compound	space group	case	experimental value	method	remark	result
ZnCdSi2As4	I-4	-	-	hybrid DFT (HSE06)	-	calculated VBM–CBM gap 1.71 eV
Sb4SiSe8	F-43m	-	-	DFT (r2SCAN)	-	m_e* 0.23 m_e
C16H8N2	P-1	external pressure of 2 GPa	C16H8N2 (P-1) at ambient pressure: volume 10.38 Å³/atom (103 K, diffraction)	HSE06+D3	-	volume 9.3 Å³/atom
Zn2LaSi2	P4/mmm	-	-	DFT (PBEsol)	-	volume 18.1 Å³/atom
Pd3Ni3Ag2AuSn6	R3	-	-	TM	-	density of electronic states g(E) within roughly 0.4 eV on either side of the Fermi level 0.359 states/eV per atom
C4H12F4O2Se2Sn2	P-1	external pressure of 2 GPa	-	rVV10	-	direction-averaged hole mass m_h (harmonic mean) 2.037 m_e
CO2	Pnma	external pressure of 2 GPa	-	r2SCAN+D4	-	calculated lowest direct bandgap 7.464 eV
CaSnNb2O8	I-4m2	-	-	hybrid DFT (HSE06)	-	calculated lowest direct bandgap 3.744 eV; optical transition energy (median) 9.514 eV
Sr3SiH2	Cmcm	-	-	PET-OMat-S (machine-learned potential)	-	volume 25.5 Å³/atom
MoC	P6_3/mmc	-	-	hybrid DFT (HSE06)	-	density of electronic states g(E) within roughly 0.2 eV on either side of the Fermi level 0.281 states/eV per atom; avg. Fermi velocity v_F 5.217 10⁵ m/s; E − E(WC-type) 234.6 meV atom⁻¹
Si5Ge4Sn	Imm2	-	-	WC	doubtful: it includes the strain energy of another functional's geometry	formation energy from the elements 0.05 eV atom⁻¹
WSi3C4	R3m	-	-	DFT (r2SCAN)	-	formation energy from the elements -0.04 eV atom⁻¹
Ni5Au2Sb	I4/mmm	fixed Ni5Mn2Sb cell	-	DFT (r2SCAN)	-	density of electronic states g(E) within roughly 0.2 eV on either side of the Fermi level 0.708 states/eV per atom; VRH shear modulus G 81.87 GPa; Hill-averaged Young's modulus 223.8 GPa; C11 368.7 GPa; C12 263.7 GPa; C13 236.8 GPa
TaPd7	Fm-3m	-	-	SevenNet-0 (machine-learned potential)	-	VRH shear modulus G 52.65 GPa; Hill-averaged Young's modulus 144.4 GPa; C11 225.5 GPa; C12 167.2 GPa; C44 78.11 GPa; isotropic Poisson ratio (VRH) 0.371
TiMn2Se6	P-3m1	-	-	hybrid DFT (HSE06)	doubtful: it includes the strain energy of another functional's geometry	formation energy from the elements -0.74 eV atom⁻¹
Rh2Al3	P-3m1	-	-	DFT (r2SCAN)	-	bulk modulus B_0 162 GPa